Task: estimate the r2SCAN result for Bi2CdO6 (Pmn21).
Answer: average volume per atom 14.2 Å^3/atom
In experiments on Bi2CdO6 (P321), the volume is 13.93 Å³/atom (diffraction).

Q: What does PET-OMAD-S (machine-learned potential) give for ordered Hf0.25Zr0.75 (Imm2)?
A: The average volume per atom is 22.3 Å^3/atom.